DFT results

At the WC level, Au3CsSe2 (#164) (under biaxial strain of -1.5% in the (10-10) plane) shows a calculated energy band gap of 1.33 eV.
Experiment gives MoO6Sr2Zn (I4/m) at ambient pressure a band gap of 2.7 eV (powder, diffuse reflectance). At the PBE level, cubic double perovskite MoO6Sr2Zn (under an applied pressure of 5 GPa) shows a calculated energy band gap of 2.06 eV.